DFT results

DFT (PBEsol) predicts that half-Heusler LiInSn (F-43m) (remark: without LO-TO splitting) has a top optical phonon of 224 cm⁻¹.
PBE+D3(BJ)-ATM+SOC gives HgTe (P3₂21) (biaxial ε∥ = +2%, (0001) plane) (remark: without LO-TO splitting) a top optical phonon of 167 cm⁻¹. Measurements on HgTe (zinc blende, F-43m) find a highest zone-centre phonon of 116 cm⁻¹ (film, 1.5 K, resonant Raman scattering).
PBE+D3(BJ) predicts that Cd₂I₃Cl (R-3m) (biaxial ε∥ = +1.6%, (0001) plane) (remark: without LO-TO splitting) has a top optical phonon of 169 cm⁻¹.
DFT (PBEsol) gives LiZnPTe₄ (I-4) (remark: without LO-TO splitting) a top optical phonon of 352 cm⁻¹.
SevenNet-l3i5 (machine-learned potential) predicts that RuOS (Pmn21) (remark: without LO-TO splitting) has a top optical phonon of 523 cm⁻¹.
DFT (PBEsol) gives WC-type NbN (at a pressure of 12 GPa) (remark: without LO-TO splitting) a top optical phonon of 589 cm⁻¹.
r2SCAN meta-GGA gives ZrAu2 (I4/mmm) (remark: without LO-TO splitting) a top optical phonon of 185 cm⁻¹.
MACE-MPA-0 (machine-learned potential) predicts that HfTa₂N₃ (P-3m1) (remark: without LO-TO splitting) has a top optical phonon of 500 cm⁻¹.
DFT (PBEsol) gives OsNi₂Si (Fm-3m) (fixed MnNi₂Si cell) (remark: without LO-TO splitting) a top optical phonon of 266 cm⁻¹.
PET-OMat-S+D3(BJ) (machine-learned potential) gives Sb2Se2Te (R-3m) (remark: without LO-TO splitting) a top optical phonon of 181 cm⁻¹.
GFN1-xTB (tight binding) gives GeTi₃O₈ (P312) (uniaxial [0001] strain of -3%) (remark: without LO-TO splitting) a top optical phonon of 928 cm⁻¹.
r2SCAN meta-GGA predicts that NiCu2 (I4/mmm) (+1.6% biaxial strain in the (001) plane) (remark: without LO-TO splitting) has a top optical phonon of 255 cm⁻¹.
PW91 gives CsCl-type IrGa (Pm-3m) (remark: without LO-TO splitting) a top optical phonon of 169 cm⁻¹.
PET-OMat-S (machine-learned potential) predicts that TaW₂MoP₄ (Amm2) (remark: without LO-TO splitting) has a top optical phonon of 430 cm⁻¹.
DFT (PBE) predicts that InGaPSb (Pmm2) (biaxial ε∥ = -2.4%, (001) plane) (remark: without LO-TO splitting) has a top optical phonon of 300 cm⁻¹.
DFT-LDA predicts that ScPbPBr₂ (P-6m2) (at a pressure of 3 GPa) (remark: without LO-TO splitting) has a top optical phonon of 443 cm⁻¹.